Relaxed structures from a DFT study of Ni on Nb's site in Nb2O5 (C2/c)

They can include metastable forms and reference structures, such as a clean host or a free molecule. Learned potentials proposed many of the starting structures, and made any amorphous part.

A periodic cell (Nb19NiO50, atomic moments summing to 2.8 μB), relaxed in r2SCAN with forces of up to 0.12 eV/Å left:
70
Lattice="6.3972 -7.3394 0.0298 -7.8231 -2.4465 5.3619 -4.9713 -7.3394 -5.4214" pbc="T T T"
Nb -3.513 -11.06 -4.112
Nb -0.545 -13.535 -4.037
O -5.179 -6.832 -4
Ni -3.476 -6.075 -3.829
O -1.693 -15.019 -3.397
O -1.749 -10.147 -3.381
O 2.117 -11.896 -2.859
O -4.268 -9.514 -2.908
O -0.693 -12.475 -2.526
O -7.079 -10.065 -2.537
O -0.707 -7.592 -2.512
O -3.248 -11.861 -2.056
O -3.247 -6.913 -2.133
O 3.174 -9.388 -2.011
Nb -4.19 -13.336 -1.373
Nb -1.369 -10.941 -1.387
Nb -7.794 -8.539 -1.405
Nb -4.246 -8.513 -1.402
O -6.033 -7.768 -1.391
Nb -1.406 -6.046 -1.376
O 0.374 -5.321 -1.359
O -6.011 -12.739 -1.336
Nb 2.169 -10.952 -1.341
O 0.368 -10.198 -1.305
Nb 2.167 -6.055 -1.313
O -2.445 -9.399 -0.751
O -2.533 -14.366 -0.671
O -8.827 -11.891 -0.746
O -2.444 -4.507 -0.7
O 3.985 -6.963 -0.647
O -4.961 -10.044 -0.219
O 1.44 -7.578 -0.157
O -4.982 -5.14 -0.193
O 1.417 -2.722 -0.206
O -4.951 -15.078 0.042
O -7.745 -14.43 0.147
O -1.493 -11.973 0.14
O -7.779 -9.48 0.144
O -1.443 -7.046 0.137
O -1.406 -2.154 0.17
O -10.306 -10.184 0.591
O -3.941 -7.665 0.643
O -4.006 -12.64 0.668
O 2.498 -5.231 0.693
O -3.922 -2.779 0.691
O -6.788 -11.727 1.276
Nb -8.642 -10.982 1.291
Nb -5.037 -11.035 1.323
O -0.348 -9.295 1.321
Nb -2.155 -8.605 1.325
O -6.766 -6.872 1.301
Nb -8.553 -6.161 1.304
Nb -4.981 -6.123 1.338
O -0.343 -4.438 1.341
Nb -2.125 -3.716 1.339
Nb 1.444 -8.585 1.368
O -3.16 -10.139 1.968
O -9.604 -7.705 1.959
O -3.136 -5.246 1.992
O -5.673 -9.502 2.511
O -5.659 -4.619 2.526
O 0.705 -7.101 2.591
O -2.122 -7.603 2.848
O -8.534 -5.168 2.831
O -4.633 -6.982 3.365
O -4.634 -2.074 3.362
Nb -2.858 -10.963 4.024
O -1.075 -10.201 4.004
Nb -2.846 -6.075 4.044
Nb -5.697 -3.569 4.061

A periodic cell (Nb19NiO50, atomic moments summing to 4.6 μB), relaxed in r2SCAN with forces of up to 0.27 eV/Å left:
70
Lattice="6.3972 -7.3394 0.0298 -7.8231 -2.4465 5.3619 -4.9713 -7.3394 -5.4214" pbc="T T T"
Nb -3.531 -11.049 -4.097
Nb -0.573 -13.534 -4.048
O -5.272 -6.862 -4.011
Ni -3.501 -6.096 -3.938
O -1.721 -15.037 -3.361
O -1.745 -10.109 -3.401
O 2.146 -11.933 -2.89
O -4.269 -9.503 -2.91
O -0.71 -12.471 -2.53
O -7.108 -10.065 -2.52
O -0.672 -7.616 -2.51
O -3.24 -11.834 -2.067
O 3.195 -9.409 -1.997
O -3.215 -6.961 -2.042
Nb -4.202 -13.33 -1.389
Nb -1.368 -10.962 -1.364
Nb 2.179 -10.987 -1.38
Nb -7.813 -8.509 -1.406
Nb -4.209 -8.493 -1.408
Nb -1.425 -6.06 -1.38
O 0.371 -5.328 -1.353
O -6.024 -12.721 -1.343
O 0.384 -10.218 -1.336
O -6.049 -7.804 -1.336
Nb 2.153 -6.05 -1.325
O -2.511 -14.335 -0.692
O -8.855 -11.863 -0.729
O -2.446 -9.418 -0.723
O -2.435 -4.513 -0.692
O 3.966 -6.964 -0.647
O -4.968 -10.051 -0.209
O 1.436 -7.585 -0.165
O -4.963 -5.171 -0.226
O 1.432 -2.622 -0.156
O -4.944 -15 -0.065
O -7.785 -14.401 0.144
O -1.452 -11.966 0.155
O -7.946 -9.501 0.159
O -1.424 -7.049 0.157
O -1.411 -2.152 0.195
O -10.354 -10.068 0.644
O -3.966 -12.62 0.662
O -3.933 -7.696 0.663
O 2.453 -5.209 0.679
O -3.931 -2.786 0.695
O -6.719 -11.776 1.315
Nb -8.482 -11.068 1.334
Nb -4.936 -11.013 1.327
O -0.338 -9.312 1.332
Nb -2.124 -8.59 1.331
O -6.753 -6.883 1.297
Nb -8.552 -6.178 1.332
Nb -4.97 -6.166 1.298
O -0.352 -4.423 1.338
Nb -2.146 -3.705 1.348
Nb 1.453 -8.588 1.356
O -3.144 -10.136 1.984
O -9.539 -7.693 1.985
O -3.161 -5.242 1.992
O -5.699 -4.62 2.449
O -5.67 -9.508 2.506
O 0.699 -7.078 2.571
O -8.514 -5.154 2.847
O -2.127 -7.597 2.86
O -4.649 -6.965 3.358
O -4.674 -2.078 3.374
Nb -2.851 -10.964 4.047
O -1.069 -10.204 4.016
Nb -2.864 -6.066 4.039
Nb -5.702 -3.618 3.963

A periodic cell (Nb19NiO50, charge +3), relaxed in r2SCAN with forces of up to 0.41 eV/Å left:
70
Lattice="6.3972 -7.3394 0.0298 -7.8231 -2.4465 5.3619 -4.9713 -7.3394 -5.4214" pbc="T T T"
Nb -3.52 -10.965 -4.073
Nb -0.779 -13.427 -4.042
Ni -3.108 -6.168 -3.926
O 1.37 -13.555 -3.759
O -1.702 -15.022 -3.368
O 1.993 -12.328 -3.373
O -1.754 -10.167 -3.37
O -4.295 -9.47 -2.93
O -0.787 -12.5 -2.501
O -7.053 -10.171 -2.547
O -0.648 -7.639 -2.475
O 3.147 -9.535 -2.065
O -3.169 -6.938 -2.148
O -3.268 -11.834 -2.009
Nb -7.737 -8.747 -1.496
O -6.117 -12.66 -1.38
Nb -1.439 -10.907 -1.354
O 0.386 -10.29 -1.442
Nb -4.264 -8.448 -1.408
O -6.065 -7.774 -1.444
Nb -4.356 -13.217 -1.325
Nb -1.375 -6.12 -1.343
Nb 2.139 -6.098 -1.33
O 0.379 -5.332 -1.326
Nb 2.162 -10.85 -1.066
O -8.901 -11.871 -0.739
O -2.456 -9.391 -0.732
O -2.462 -4.551 -0.693
O 3.963 -6.981 -0.642
O -2.867 -14.653 -0.505
O -5.008 -5.233 -0.318
O -4.235 -15.159 -0.249
O -4.953 -10.04 -0.243
O 1.396 -2.733 -0.212
O 1.432 -7.596 -0.144
O -7.855 -14.376 0.128
O -1.51 -12.023 0.117
O -7.759 -9.525 0.142
O -1.439 -7.063 0.205
O -1.482 -2.185 0.192
O -4.009 -12.636 0.646
O -3.968 -7.683 0.636
O -4.022 -2.798 0.627
O -10.277 -10.18 0.661
O 2.484 -5.238 0.743
O -6.763 -11.781 1.252
Nb -8.562 -11.019 1.32
Nb -5.026 -11.015 1.304
O -0.384 -9.324 1.332
O -6.801 -6.874 1.256
Nb -5.021 -6.134 1.284
Nb -2.048 -3.825 1.265
Nb -2.195 -8.605 1.36
Nb -8.551 -6.093 1.362
O -0.311 -4.506 1.376
Nb 1.317 -8.452 1.472
O -3.192 -5.244 1.934
O -3.176 -10.171 2.018
O -9.497 -7.702 2.039
O -5.701 -9.531 2.499
O -5.711 -4.613 2.488
O 0.665 -7.021 2.588
O -2.143 -7.612 2.878
O -8.488 -5.167 2.905
O -4.688 -6.988 3.336
O -4.625 -2.127 3.282
Nb -2.855 -10.951 4.042
Nb -2.967 -6.089 4.013
Nb -5.697 -3.6 4.025
O -1.097 -10.212 4.145

A periodic cell (Nb19NiO50, charge +3, atomic moments summing to 1.8 μB), relaxed in r2SCAN with forces of up to 0.73 eV/Å left:
70
Lattice="6.3972 -7.3394 0.0298 -7.8231 -2.4465 5.3619 -4.9713 -7.3394 -5.4214" pbc="T T T"
Nb -0.98 -13.383 -4.064
Nb -3.553 -10.86 -4.049
Ni -3.054 -6.254 -4.041
O 1.297 -13.668 -3.878
O 1.937 -12.57 -3.491
O -1.72 -15.029 -3.367
O -1.744 -10.167 -3.386
O -4.315 -9.427 -2.94
O -0.777 -12.522 -2.496
O -7.049 -10.156 -2.531
O -0.666 -7.638 -2.482
O -3.195 -6.983 -2.058
O -3.253 -11.816 -2.005
O 3.155 -9.519 -2.037
Nb -7.721 -8.727 -1.473
O -6.126 -12.675 -1.37
O 0.392 -10.299 -1.437
Nb -4.25 -8.442 -1.363
O -6.054 -7.755 -1.444
Nb 2.098 -6.108 -1.366
Nb -4.358 -13.211 -1.332
Nb -1.438 -10.932 -1.333
Nb -1.423 -6.121 -1.344
O 0.352 -5.35 -1.331
Nb 2.169 -10.772 -0.972
O -8.888 -11.886 -0.751
O -2.45 -9.407 -0.705
O -2.471 -4.527 -0.67
O -2.778 -14.589 -0.552
O 3.946 -6.976 -0.646
O -4.16 -15.071 -0.352
O -4.978 -5.214 -0.337
O -4.948 -10.069 -0.238
O 1.439 -7.626 -0.169
O 1.393 -2.714 -0.231
O -7.853 -14.407 0.14
O -1.496 -12.018 0.135
O -7.734 -9.532 0.149
O -1.444 -7.058 0.219
O -1.478 -2.176 0.212
O -10.213 -10.203 0.615
O -4.002 -12.643 0.658
O -3.977 -7.696 0.666
O 2.385 -5.217 0.726
O -4.013 -2.774 0.704
O -6.734 -11.819 1.276
Nb -8.508 -11.047 1.326
Nb -4.993 -11.026 1.312
O -6.786 -6.865 1.26
Nb -5.019 -6.124 1.268
Nb -2.033 -3.826 1.296
O -0.384 -9.331 1.352
Nb -2.188 -8.605 1.363
Nb -8.557 -6.119 1.405
O -0.299 -4.487 1.395
Nb 1.29 -8.415 1.485
O -3.182 -5.253 1.947
O -3.179 -10.168 2.032
O -9.498 -7.666 2.069
O -5.723 -9.532 2.466
O 0.662 -6.956 2.523
O -5.698 -4.604 2.463
O -2.134 -7.626 2.894
O -8.485 -5.135 2.919
O -4.698 -6.993 3.336
O -4.615 -2.108 3.278
Nb -2.974 -6.119 4.014
Nb -5.672 -3.595 3.999
Nb -2.832 -10.936 4.065
O -1.07 -10.191 4.166

A periodic cell (Nb19NiO50, charge +3, atomic moments summing to 1.7 μB), relaxed in r2SCAN with forces of up to 1.06 eV/Å left:
70
Lattice="6.3972 -7.3394 0.0298 -7.8231 -2.4465 5.3619 -4.9713 -7.3394 -5.4214" pbc="T T T"
O 1.452 -13.966 -4.394
Nb -0.983 -13.343 -4.113
Nb -3.627 -10.864 -4.053
Ni -3.303 -6.172 -3.607
O -1.699 -15.024 -3.385
O -1.733 -10.104 -3.382
O -4.279 -9.363 -2.951
O 2.257 -12.096 -2.84
O -0.705 -12.507 -2.527
O -7.115 -10.062 -2.507
O -0.625 -7.635 -2.447
O -3.232 -11.778 -2.1
O 3.182 -9.446 -2.029
O -3.16 -6.963 -1.972
Nb -4.148 -13.273 -1.447
O 0.427 -10.268 -1.358
Nb -7.833 -8.531 -1.408
O -6.045 -7.785 -1.383
Nb 2.171 -6.116 -1.431
O -6.008 -12.815 -1.3
Nb 2.221 -11.016 -1.335
Nb -1.357 -10.911 -1.348
Nb -4.273 -8.535 -1.288
Nb -1.324 -6.074 -1.28
O 0.418 -5.307 -1.336
O -2.619 -14.401 -0.692
O -8.874 -11.834 -0.715
O -2.426 -9.414 -0.714
O 3.966 -6.963 -0.684
O -2.401 -4.53 -0.666
O -4.957 -10.121 -0.27
O 1.454 -7.586 -0.188
O -4.955 -5.194 -0.214
O 1.427 -2.6 -0.184
O -1.499 -12.007 0.121
O -5.709 -15.587 0.185
O -7.868 -14.366 0.162
O -7.969 -9.498 0.171
O -1.39 -7.059 0.245
O -1.398 -2.132 0.202
O -4.016 -12.719 0.633
O -3.924 -7.719 0.649
O -3.926 -2.805 0.641
O 2.376 -5.202 0.74
O -10.318 -9.99 0.79
O -6.698 -11.823 1.32
Nb -4.909 -11.094 1.308
O -0.335 -9.353 1.312
Nb 1.421 -8.59 1.334
O -6.764 -6.911 1.269
Nb -8.543 -6.189 1.285
Nb -4.976 -6.183 1.308
Nb -8.433 -11.065 1.383
Nb -2.114 -8.608 1.376
O -0.354 -4.4 1.379
Nb -2.163 -3.696 1.351
O -3.165 -10.172 1.958
O -9.539 -7.771 2.027
O -3.168 -5.242 2.011
O -5.697 -9.52 2.397
O -5.721 -4.615 2.407
O 0.717 -7.088 2.556
O -8.547 -5.198 2.811
O -2.149 -7.632 2.906
O -4.661 -2.076 3.331
O -4.66 -6.977 3.355
Nb -5.664 -3.634 3.912
Nb -2.845 -10.989 4.027
O -1.065 -10.262 3.975
Nb -2.869 -6.042 4.029

A periodic cell (Nb19NiO50, charge +3, atomic moments summing to 3.6 μB), relaxed in r2SCAN with forces of up to 0.26 eV/Å left:
70
Lattice="6.3972 -7.3394 0.0298 -7.8231 -2.4465 5.3619 -4.9713 -7.3394 -5.4214" pbc="T T T"
O 1.213 -14.027 -4.382
Nb -0.948 -13.36 -4.102
Nb -3.612 -10.895 -4.083
Ni -3.322 -6.279 -3.612
O -1.702 -15.018 -3.398
O -1.731 -10.11 -3.409
O -4.248 -9.381 -2.948
O 2.254 -12.141 -2.819
O -0.704 -12.501 -2.527
O -7.104 -10.05 -2.501
O -0.755 -7.622 -2.463
O -3.229 -11.783 -2.105
O 3.194 -9.448 -2.03
O -3.073 -7.02 -1.991
Nb -4.137 -13.274 -1.439
Nb 2.205 -11.036 -1.36
O 0.428 -10.258 -1.361
Nb -7.833 -8.523 -1.394
O -6.031 -7.775 -1.388
Nb 2.211 -6.116 -1.438
O -5.994 -12.815 -1.28
Nb -1.348 -10.917 -1.346
Nb -1.265 -6 -1.279
O 0.469 -5.266 -1.306
Nb -4.331 -8.659 -1.246
O -2.603 -14.39 -0.676
O -8.857 -11.809 -0.7
O -2.44 -9.414 -0.713
O 3.951 -6.957 -0.713
O -2.394 -4.514 -0.675
O -5 -10.184 -0.269
O 1.44 -7.582 -0.201
O -4.94 -5.19 -0.228
O 1.428 -2.603 -0.203
O -1.489 -11.987 0.115
O -7.902 -14.33 0.152
O -7.914 -9.497 0.169
O -1.379 -7.034 0.231
O -1.392 -2.109 0.204
O -5.819 -15.679 0.3
O -3.93 -7.714 0.622
O -3.923 -2.791 0.642
O -4.008 -12.712 0.654
O 2.393 -5.207 0.726
O -10.357 -10.02 0.756
Nb -8.448 -11.093 1.325
O -0.337 -9.343 1.304
Nb -2.101 -8.57 1.342
Nb 1.423 -8.584 1.319
O -6.737 -6.894 1.271
Nb -8.537 -6.209 1.324
Nb -4.968 -6.167 1.307
O -6.713 -11.821 1.382
Nb -4.893 -11.121 1.367
O -0.36 -4.381 1.37
Nb -2.17 -3.669 1.353
O -3.188 -10.144 1.941
O -3.158 -5.223 2.006
O -9.462 -7.721 2.053
O -5.739 -9.522 2.393
O -5.702 -4.596 2.411
O 0.723 -7.086 2.564
O -8.519 -5.158 2.82
O -2.139 -7.615 2.89
O -4.643 -6.969 3.332
O -4.643 -2.063 3.341
Nb -5.67 -3.611 3.919
Nb -2.826 -10.986 4.021
O -1.06 -10.229 3.957
Nb -2.855 -6.039 4.017

A periodic cell (Nb47NiO120, charge +3, atomic moments summing to 1.8 μB), relaxed in r2SCAN with forces of up to 0.14 eV/Å left:
168
Lattice="-12.7944 0 -0.0595 -3.5454 7.3394 -10.813 -3.5454 -7.3394 -10.813" pbc="T T T"
O -17.3 -0.431 -20.986
O -10.192 -0.347 -19.671
O -12.727 0.304 -19.167
O -15.571 -0.274 -18.75
O -18.079 0.373 -18.361
O -11.728 -2.052 -18.29
O -8.125 -0.432 -17.668
Nb -9.913 -1.166 -17.594
Nb -6.334 -1.143 -17.637
Nb -16.311 1.28 -17.599
Nb -12.749 1.273 -17.626
O -14.532 2.009 -17.581
O -17.36 -2.078 -16.976
O -10.953 0.385 -16.953
O -17.381 2.824 -16.937
O -7.103 -2.694 -16.463
O -13.488 -0.262 -16.483
O -7.07 2.118 -16.54
O -9.922 -2.138 -16.063
O -16.335 0.281 -16.07
O -9.932 2.762 -16.065
O -12.452 -2.776 -15.576
O -6.058 -0.341 -15.556
O -12.436 2.103 -15.57
O -8.888 -4.407 -14.903
Nb -10.672 -3.694 -14.892
Nb -7.107 -3.659 -14.935
O -15.267 -1.987 -14.905
Nb -17.056 -1.258 -14.926
Nb -13.492 -1.233 -14.946
O -8.851 0.483 -14.923
Nb -10.654 1.192 -14.898
Nb -7.074 1.196 -14.924
O -15.22 2.887 -14.863
Nb -16.949 3.627 -14.856
Nb -13.427 3.655 -14.903
O -11.662 4.545 -14.256
O -5.311 -2.799 -14.223
O -11.676 -0.355 -14.235
O -5.268 2.124 -14.238
O -14.187 0.289 -13.761
O -7.776 2.762 -13.783
O -14.239 -4.573 -13.747
O -7.815 -2.132 -13.736
O -14.204 5.168 -13.723
O -17.061 -5.145 -13.365
O -10.639 -2.684 -13.377
O -17.065 -0.273 -13.392
O -10.638 2.175 -13.371
O -17.038 4.659 -13.356
O -13.185 -2.079 -12.895
O -6.78 0.4 -12.88
O -13.144 2.807 -12.858
O -6.829 -4.502 -12.808
O -6.797 5.316 -12.835
Nb -11.328 -6.308 -12.276
Nb -14.281 -3.495 -12.263
O -9.666 -5.276 -12.174
Nb -5.068 -3.605 -12.185
O -16.048 -2.875 -12.211
Nb -11.348 -1.147 -12.224
Nb -7.791 -1.135 -12.213
O -9.59 -0.414 -12.167
Nb -14.185 1.275 -12.224
Nb -4.966 1.281 -12.175
O -15.975 2 -12.232
Nb -11.353 3.705 -12.162
Nb -7.78 3.716 -12.225
O -9.563 4.432 -12.206
Nb -14.212 6.148 -12.181
Nb -4.977 6.203 -12.15
Nb -7.903 -5.995 -12.144
O -6.035 -2.047 -11.524
O -12.396 0.35 -11.54
O -5.985 2.837 -11.536
O -12.373 5.239 -11.544
O -12.763 -4.833 -11.362
O -14.139 -5.332 -11.166
O -14.921 -0.281 -11.063
O -8.513 2.182 -11.054
O -14.904 4.604 -11.054
O -8.559 -2.67 -11.026
O -8.499 7.113 -11.031
O -11.437 -2.264 -10.757
O -11.292 -7.094 -10.653
O -5 -4.574 -10.644
O -4.978 0.306 -10.636
O -11.346 2.713 -10.638
O -4.969 5.235 -10.608
O -13.952 -2.84 -10.182
O -13.882 2.071 -10.169
O -7.478 4.544 -10.162
O -7.582 -5.19 -10.114
O -7.495 -0.325 -10.144
Ni -14.424 -6.265 -9.451
Nb -5.95 -6.027 -9.528
O -10.343 -4.388 -9.491
O -3.931 -1.976 -9.482
Nb -14.95 -1.245 -9.521
Nb -5.707 -1.22 -9.462
O -10.3 0.455 -9.484
Nb -12.089 1.173 -9.484
Nb -8.523 1.219 -9.511
O -3.901 2.909 -9.473
Nb -14.909 3.607 -9.522
Nb -5.688 3.643 -9.478
O -10.253 5.327 -9.533
Nb -8.511 6.056 -9.505
Nb -12.125 -3.634 -9.428
Nb -8.629 -3.522 -9.428
Nb -12.072 6.051 -9.45
O -3.698 -6.305 -9.307
O -3.057 -5.227 -8.905
O -6.738 -2.767 -8.824
O -13.116 -0.39 -8.822
O -6.713 2.103 -8.819
O -13.083 4.499 -8.833
O -13.042 -5.183 -8.728
O -9.291 -2.07 -8.303
O -2.835 0.273 -8.285
O -9.232 2.75 -8.336
O -2.809 5.205 -8.346
O -5.734 -5.172 -7.942
O -12.034 -2.674 -7.899
O -5.688 -0.258 -7.914
O -12.086 2.146 -7.947
O -5.678 4.618 -7.939
O -14.628 -2.174 -7.51
O -14.609 2.822 -7.48
O -8.206 -4.474 -7.442
O -8.217 0.398 -7.423
O -4.555 -2.994 -6.881
Nb -6.421 -3.622 -6.793
Nb -12.816 -1.142 -6.791
Nb -6.399 1.302 -6.773
Nb -2.832 1.296 -6.765
O -4.613 2.017 -6.762
Nb -12.786 3.726 -6.809
Nb -9.213 3.743 -6.808
O -11.005 4.455 -6.806
Nb -9.26 -1.073 -6.725
O -11.048 -0.394 -6.73
Nb -2.797 -3.456 -6.372
O -7.418 -2.05 -6.131
O -13.846 0.367 -6.145
O -7.425 2.839 -6.125
O -9.937 -2.685 -5.615
O -3.549 -0.27 -5.595
O -9.933 2.196 -5.626
O -12.872 -2.168 -5.262
O -12.796 2.738 -5.265
O -6.396 0.314 -5.227
O -8.904 -0.33 -4.745
O -2.535 2.11 -4.723
O -2.593 -2.765 -4.648
Nb -7.093 -1.299 -4.169
O -5.314 -1.985 -4.126
O -11.734 0.488 -4.075
Nb -13.509 1.237 -4.1
Nb -9.957 1.241 -4.076
Nb -3.608 -1.056 -3.956
O -1.76 -0.32 -3.385
O -8.152 2.118 -3.371
O -4.377 0.398 -2.932
O -7.026 -0.364 -2.53
O -9.592 0.315 -2.1
O -12.433 -0.407 -1.322
O -2.46 0.427 -0.708

A periodic cell (Nb47NiO120, charge +3, atomic moments summing to 1.7 μB), relaxed in r2SCAN with forces of up to 0.17 eV/Å left:
168
Lattice="-12.7944 0 -0.0595 -3.5454 7.3394 -10.813 -3.5454 -7.3394 -10.813" pbc="T T T"
O -17.412 -0.228 -20.808
Ni -18.201 1.163 -19.874
O -10.194 -0.357 -19.669
O -12.728 0.318 -19.191
O -15.542 -0.287 -18.7
O -11.727 -2.052 -18.265
O -18.064 0.385 -18.225
Nb -9.914 -1.174 -17.59
O -8.125 -0.422 -17.645
Nb -12.708 1.279 -17.644
O -14.487 2.051 -17.608
Nb -6.378 -1.215 -17.532
Nb -16.231 1.282 -17.541
O -10.945 0.38 -16.955
O -17.352 -2.08 -16.944
O -17.324 2.802 -16.948
O -13.497 -0.256 -16.525
O -7.109 -2.721 -16.423
O -7.087 2.157 -16.421
O -9.918 -2.144 -16.051
O -9.935 2.75 -16.071
O -16.29 0.281 -16.022
O -12.452 -2.758 -15.565
O -12.444 2.087 -15.58
O -6.038 -0.355 -15.531
Nb -13.485 -1.19 -14.973
O -8.898 -4.418 -14.867
Nb -10.687 -3.681 -14.885
Nb -7.113 -3.717 -14.871
O -15.246 -1.98 -14.88
Nb -17.042 -1.265 -14.897
O -8.86 0.459 -14.882
Nb -10.628 1.219 -14.893
Nb -7.074 1.189 -14.88
O -15.257 2.901 -14.927
Nb -17.037 3.618 -14.924
Nb -13.46 3.613 -14.941
O -5.288 -2.819 -14.194
O -11.671 -0.336 -14.237
O -5.274 2.084 -14.209
O -11.707 4.564 -14.242
O -14.191 0.331 -13.793
O -14.251 5.173 -13.793
O -14.263 -4.629 -13.658
O -7.801 -2.144 -13.728
O -7.808 2.732 -13.732
O -17.086 -5.191 -13.365
O -10.67 -2.684 -13.357
O -17.051 -0.292 -13.358
O -10.659 2.201 -13.363
O -17.081 4.617 -13.399
O -13.19 -2.004 -12.937
O -13.182 2.839 -12.872
O -6.804 5.268 -12.864
O -6.827 -4.534 -12.834
O -6.767 0.379 -12.833
Nb -7.856 -6.102 -12.256
Nb -14.112 -3.459 -12.252
Nb -14.221 6.115 -12.268
Nb -11.427 -6.092 -12.203
O -9.663 -5.369 -12.166
Nb -4.994 -3.614 -12.194
Nb -7.758 -1.165 -12.193
Nb -11.312 -1.102 -12.217
Nb -14.191 1.282 -12.234
Nb -4.965 1.289 -12.157
O -15.973 2.007 -12.215
Nb -11.392 3.747 -12.181
Nb -7.816 3.713 -12.198
O -9.598 4.45 -12.195
Nb -5.012 6.151 -12.185
O -15.98 -3 -12.131
O -9.56 -0.409 -12.149
O -12.387 0.391 -11.563
O -12.601 -4.607 -11.503
O -6.006 -2.071 -11.519
O -5.993 2.827 -11.519
O -12.421 5.292 -11.502
O -14.898 -0.296 -11.082
O -8.548 -2.693 -11.026
O -8.524 2.187 -11.021
O -14.909 4.707 -10.992
O -8.518 7.064 -11.044
O -15.639 -5.806 -10.669
O -11.466 -2.186 -10.725
O -11.377 2.75 -10.658
O -11.534 -7.052 -10.613
O -5.024 -4.598 -10.635
O -4.972 0.301 -10.619
O -4.975 5.215 -10.624
O -13.996 -2.897 -10.187
O -13.895 2.109 -10.181
O -7.476 4.537 -10.152
O -7.609 -5.222 -10.098
O -7.493 -0.341 -10.129
O -3.507 -6.602 -9.832
Nb -5.98 -5.986 -9.543
O -10.353 -4.404 -9.523
Nb -12.14 -3.686 -9.525
O -3.917 -1.975 -9.464
Nb -14.942 -1.238 -9.52
Nb -5.7 -1.224 -9.453
O -10.309 0.474 -9.501
Nb -12.092 1.194 -9.498
Nb -8.521 1.204 -9.488
O -3.889 2.932 -9.466
Nb -14.902 3.633 -9.499
Nb -5.687 3.635 -9.471
O -10.242 5.331 -9.474
Nb -8.46 6.08 -9.5
Nb -8.632 -3.534 -9.421
Nb -11.999 6.049 -9.409
O -13.121 -0.36 -8.873
O -13.077 -5.304 -8.775
O -6.729 -2.782 -8.823
O -6.711 2.102 -8.808
O -13.099 4.559 -8.825
O -2.711 -4.756 -8.268
O -9.288 -2.083 -8.313
O -2.85 0.3 -8.319
O -9.234 2.742 -8.316
O -2.814 5.238 -8.307
O -5.677 -5.179 -7.953
O -12.106 -2.709 -7.996
O -12.098 2.175 -7.96
O -5.695 -0.266 -7.904
O -5.671 4.621 -7.935
O -8.187 -4.482 -7.459
O -14.611 -2.097 -7.497
O -14.617 2.84 -7.478
O -8.219 0.394 -7.423
Nb -2.798 -3.662 -6.764
Nb -6.402 -3.576 -6.777
O -4.581 -2.942 -6.828
Nb -12.834 -1.173 -6.809
O -11.04 -0.422 -6.797
Nb -6.409 1.29 -6.756
Nb -2.843 1.282 -6.773
O -4.622 2.012 -6.756
Nb -12.789 3.71 -6.78
Nb -9.218 3.744 -6.796
O -11.013 4.454 -6.793
Nb -9.263 -1.092 -6.719
O -13.845 0.374 -6.166
O -7.42 -2.051 -6.113
O -7.437 2.834 -6.102
O -9.938 -2.703 -5.639
O -3.564 -0.285 -5.633
O -9.96 2.229 -5.59
O -12.81 -2.156 -5.28
O -6.421 0.315 -5.211
O -12.808 2.73 -5.245
O -2.528 -2.836 -4.776
O -8.943 -0.32 -4.742
O -2.543 2.094 -4.722
O -5.35 -1.98 -4.087
Nb -3.541 -1.289 -4.115
Nb -7.12 -1.243 -4.073
O -11.751 0.464 -4.116
Nb -13.537 1.183 -4.104
Nb -9.989 1.23 -4.068
O -1.787 -0.361 -3.431
O -8.175 2.124 -3.366
O -4.324 0.289 -2.971
O -7.158 -0.274 -2.506
O -9.684 0.356 -2.046
O -12.465 -0.482 -1.45
O -2.48 0.393 -0.729
